DFT results

Task: estimate the PBEsol result for cesium calcium arsenide (CsCaAs) (P4/nmm, #129).
Answer: static dielectric constant 13

Q: What does PBEsol give for indium vanadium oxide (InVO₄) (Cmcm, #63) (under biaxial strain of +0.75% in the (100) plane)?
A: The static dielectric constant is 9.

Task: estimate the r2SCAN result for calcium actinium gallium oxide (CaAcGaO₄) (I4mm, #107).
Answer: static dielectric constant 32

Task: estimate the PBEsol result for MgCd₃S₂Te₂ (Fmm2, #42) (remark: doubtful).
Answer: static dielectric constant 10

Q: What does r2SCAN give for Na2CdSnS4 (I-4) (+2.25% shear strain between [110] and [001])?
A: The static dielectric constant is 7.

Task: estimate the PBEsol result for In₂Al₃PAs₄ (I-4m2, #119) (sheared by +2.4% between the [001] and [100] axes) (remark: doubtful).
Answer: static dielectric constant 13

Task: estimate the PBEsol result for LiAsF₆ (C2/m, #12).
Answer: static dielectric constant 6

Task: estimate the r2SCAN result for Zn₄P₂IBr (I-4, #82).
Answer: static dielectric constant 15

Q: What does PBEsol give for wurtzite InP (P63mc) (remark: doubtful)?
A: The static dielectric constant is 14.
As measured, InP (cubic, F-43m) has a static permittivity of 12.35.

Q: What does PBEsol+D4 give for Na₂ZnSiSe₄ (I-42m, #121)?
A: The static dielectric constant is 12.

Q: What does r2SCAN give for alpha-SrSiO₃ (C2/c, #15) (under biaxial strain of +3.6% in the (001) plane)?
A: The static dielectric constant is 8.
As measured, unstrained SrSiO3 (C2/c) has a static permittivity of 7 (approximate value).

Task: estimate the PBEsol result for yttrium niobium oxide (YNbO₄) (I4₁/amd, #141) (sheared by +3% between the [100] and [001] axes).
Answer: static dielectric constant 13

Q: What does PBEsol give for Mg₃Zn₂S₃Se₂ (R3m, #160) (external pressure of 3 GPa)?
A: The static dielectric constant is 8.

Task: estimate the PBEsol result for 2H-ScCuO₂ (P6₃/mmc, #194).
Answer: static dielectric constant 13

Q: What does PBEsol give for lithium magnesium chloride (Li₂MgCl₄) (Cmmm, #65)?
A: The static dielectric constant is 9.

Q: What does r2SCAN give for cadmium tin selenide (Cd₃SnSe₄) (I-42m, #121)?
A: The static dielectric constant is 13.

Task: estimate the r2SCAN result for silver copper aluminum oxide (AgCuAl₂O₄) (P-6m2, #187) (biaxially strained by -3.6% in the (0001) plane, cell otherwise fixed).
Answer: static dielectric constant 10

Task: estimate the PBEsol result for magnesium tin oxide (Mg₂SnO₄) (Pbam, #55).
Answer: static dielectric constant 11
As measured, Mg2SnO4 (alloy, Fd-3m) has a static permittivity of 7.6 (microwave cavity).

Q: What does PBEsol give for CsKLi₄AsP (Pmm2, #25) (remark: doubtful)?
A: The static dielectric constant is 13.

Q: What does PBEsol give for Ba₃P₂O₈ (R-3m, #166) (sheared by +2.25% between the [1-100] and [11-20] axes)?
A: The static dielectric constant is 16.

Task: estimate the PBEsol result for cesium rubidium palladium telluride (CsRb₃Pd₂Te₄) (C2, #5) (remark: doubtful).
Answer: static dielectric constant 11

Q: What does PBEsol give for yttrium gold selenide (YAuSe₂) (R-3m, #166)?
A: The static dielectric constant is 11.

Q: What does PBEsol give for ZnC4H4Se3S (P1)?
A: The static dielectric constant is 5.

Task: estimate the r2SCAN+D4 result for K3Ag3P2 (R-3m).
Answer: static dielectric constant 12

Task: estimate the PBEsol result for Ga₂SeSTe (Cc, #9).
Answer: static dielectric constant 10

Q: What does PBEsol give for CsKAs₂O₄ (C2, #5)?
A: The static dielectric constant is 28.

Q: What does PBEsol give for Cd₃PBr₂Cl (Pm, #6) (remark: doubtful)?
A: The static dielectric constant is 8.

Q: What does PBEsol give for Al4GaN5 (Immm) (-2.4% biaxial strain in the (001) plane)?
A: The static dielectric constant is 20.

Task: estimate the PBEsol result for lithium cadmium tin sulfide (Li₂CdSnS₄) (I-42m, #121).
Answer: static dielectric constant 8

Task: estimate the PBEsol result for MgBeGe₂As₄ (I-4, #82) (remark: doubtful).
Answer: static dielectric constant 15

Q: What does PBEsol give for Mg2SiO4 (Fd-3m) (+2% biaxial strain in the (110) plane)?
A: The static dielectric constant is 9.
As measured, unstrained Mg2SiO4 (forsterite, Pnma) has a static permittivity of 6.2 (298 K).

Task: estimate the PBEsol result for potassium thallium oxide (KTlO₂) (P-3m1, #164) (remark: doubtful).
Answer: static dielectric constant 14